| Crystal | Space group | System | Theory | Remark | Result | experiment |
|---|---|---|---|---|---|---|
| Hf₂ZrGeO₈ | C222, #21 | - | r²SCAN | - | lowest optical phonon at the zone centre (negative if imaginary) 108.8 cm⁻¹; mean electronic relative permittivity 3.985; long-wavelength refractive index (mean over directions) 1.996 | - |
| Mn₂PtNi₉ | P3̄m1, #164 | - | MACE-MPA-0 (machine-learned potential) | - | lowest optical phonon at the zone centre (negative if imaginary) 95.69 cm⁻¹ | - |
| KCa₂InBr₆ | R3, #146 | at the lattice parameters of KSr₂InBr₆ | GGA-PBEsol | - | lowest optical phonon at the zone centre (negative if imaginary) 31.95 cm⁻¹; mean electronic relative permittivity 3.223; long-wavelength refractive index (mean over directions) 1.795; birefringence (extraordinary less ordinary index) -0.018 | - |
| HfNbV2C4 | Pmm2 | - | PET-OMAD-S (machine-learned potential) | - | lowest optical phonon at the zone centre (negative if imaginary) 121.2 cm⁻¹ | - |
| Sr₂LaRuO₆ | P1̄, #2 | - | GGA-PBEsol | not the ground state | lowest optical phonon at the zone centre (negative if imaginary) 72.27 cm⁻¹ | - |
| In₂AlGaB₂P₆ | P1, #1 | - | GGA-PBEsol | - | lowest optical phonon at the zone centre (negative if imaginary) 73.82 cm⁻¹ | - |
| ZrSnPtSe₆ | Cm, #8 | - | rVV10 | - | lowest optical phonon at the zone centre (negative if imaginary) 49.78 cm⁻¹ | - |
| YWN₃ | Ama2, #40 | - | r²SCAN | - | lowest optical phonon at the zone centre (negative if imaginary) 71.04 cm⁻¹; mean electronic relative permittivity 6.742; long-wavelength refractive index (mean over directions) 2.597 | - |
| Si | Ia-3 | +0.5% biaxial strain in the (110) plane | SCC-DFTB (tight binding) | - | lowest optical phonon at the zone centre (negative if imaginary) 171.0 cm⁻¹ | - |
| Sr₆CuN | C2/m, #12 | - | r²SCAN | - | lowest optical phonon at the zone centre (negative if imaginary) 51.37 cm⁻¹ | - |
| Y₄Ru₃Pd | P4/mmm, #123 | - | GGA-PBEsol | - | lowest optical phonon at the zone centre (negative if imaginary) 97.22 cm⁻¹; resistivity from phonons at 300 K (in the basal plane) 7.454 μΩ cm; resistivity from phonons at 300 K (along c) 7.034 μΩ cm; electron-phonon coupling constant λ 0.171; electrons' mean free path at 300 K 18.11 nm | - |
| HfCr₂SiC₄ | P3m1, #156 | - | r²SCAN | - | lowest optical phonon at the zone centre (negative if imaginary) 85.49 cm⁻¹ | - |
| MgHgTe₂ | I4̄2d, #122 | - | r²SCAN | - | lowest optical phonon at the zone centre (negative if imaginary) 25.37 cm⁻¹; mean lattice thermal conductivity at 300 K 1.006 W/(m K); lattice thermal conductivity across the c axis at 300 K 1.020 W/(m K); lattice thermal conductivity along the c axis at 300 K 0.979 W/(m K); mean lattice thermal conductivity at 300 K with a single isotope of each element 1.013 W/(m K) | - |
| CsMg₄Bi₃ | P4/mmm, #123 | - | r²SCAN | - | lowest optical phonon at the zone centre (negative if imaginary) 39.08 cm⁻¹ | - |
| Y₄O | Pm3̄m, #221 | - | MACE-MPA-0 (machine-learned potential) | - | lowest optical phonon at the zone centre (negative if imaginary) 118.1 cm⁻¹ | - |
| HfGa₅ | Cmmm, #65 | at the lattice parameters of HfAl₅ | PET-MAD-S 1.6 (machine-learned potential) | - | lowest optical phonon at the zone centre (negative if imaginary) 52.08 cm⁻¹ | - |
| Cu₂In | C2/c, #15 | - | HSE12s | - | lowest optical phonon at the zone centre (negative if imaginary) 48.55 cm⁻¹ | - |
| Mg2SiS4 | Fd-3m | - | r2SCAN+D3(BJ) | - | lowest optical phonon at the zone centre (negative if imaginary) 114.5 cm⁻¹; mean electronic relative permittivity 5.289; long-wavelength refractive index (mean over directions) 2.300; birefringence (extraordinary less ordinary index) 0.000 | - |
| InGaPAs | P3m1, #156 | +1.6% equibiaxial strain in (101̄0), other strain components zero | GFN1-xTB (tight binding) | - | lowest optical phonon at the zone centre (negative if imaginary) 29.04 cm⁻¹ | - |
| fluorite-type PtSn₂ | - | +2.4% equibiaxial strain in (110), other strain components zero | HSE | - | lowest optical phonon at the zone centre (negative if imaginary) 108.1 cm⁻¹ | - |
| AlB2 | P6/mmm | +2.4% uniaxial strain along [11-20] | r²SCAN | - | lowest optical phonon at the zone centre (negative if imaginary) 269.0 cm⁻¹ | - |
| In₃AlN₂As₂ | Cm, #8 | - | GGA-PBEsol | - | lowest optical phonon at the zone centre (negative if imaginary) 38.35 cm⁻¹ | - |
| hexagonal germanium(IV) oxide | - | +3% equibiaxial strain in (0001), other strain components zero | r²SCAN | - | lowest optical phonon at the zone centre (negative if imaginary) 111.4 cm⁻¹; mean electronic relative permittivity 2.860; long-wavelength refractive index (mean over directions) 1.691; birefringence (extraordinary less ordinary index) 0.016 | unstrained GeO2 (P42/mnm): electronic permittivity 4.1 (in the basal plane); unstrained GeO2 (hexagonal, P3121): size of the birefringence 0.04; unstrained GeO2 (quartz, P3121): refractive index 1.735 |
| Y2OH4 | R-3m | - | GGA-PBEsol | - | lowest optical phonon at the zone centre (negative if imaginary) 116.8 cm⁻¹ | - |
| MgCdTeS | Pm, #6 | [001], [010] shear strain component = +5.4% | PET-MAD-S 1.6 (machine-learned potential) | - | lowest optical phonon at the zone centre (negative if imaginary) 28.22 cm⁻¹ | - |
| L12 TaIr3 | Pm-3m | at 2 GPa | LDA | - | lowest optical phonon at the zone centre (negative if imaginary) 133.1 cm⁻¹ | - |
| β-molybdenum monoboride | - | ε_biax = +0.8% in the (001) plane | MACE-MPA-0 (machine-learned potential) | - | lowest optical phonon at the zone centre (negative if imaginary) 162.1 cm⁻¹ | - |
| BaCaCdO₃ | Cmcm, #63 | - | GGA-PBEsol | - | lowest optical phonon at the zone centre (negative if imaginary) -40.79 cm⁻¹; mean electronic relative permittivity 4.407; long-wavelength refractive index (mean over directions) 2.099 | - |
| NaLi₄NBr₂ | R3̄m, #166 | - | r²SCAN | - | lowest optical phonon at the zone centre (negative if imaginary) 71.36 cm⁻¹; mean electronic relative permittivity 3.558; long-wavelength refractive index (mean over directions) 1.886; birefringence (extraordinary less ordinary index) 0.001 | - |
| NbRuPdCu | Pmmm, #47 | - | MACE-MPA-0 (machine-learned potential) | - | lowest optical phonon at the zone centre (negative if imaginary) 128.3 cm⁻¹ | - |
| Ta₂NbVS₈ | Pmm2, #25 | - | r2SCAN+D3(BJ) | - | lowest optical phonon at the zone centre (negative if imaginary) 24.31 cm⁻¹ | - |
| rubidium bisulfide (RbHS) | R3m, #160 | at 3 GPa | GGA-PBEsol | - | lowest optical phonon at the zone centre (negative if imaginary) 110.8 cm⁻¹; mean electronic relative permittivity 3.274; long-wavelength refractive index (mean over directions) 1.809; birefringence (extraordinary less ordinary index) -0.074 | - |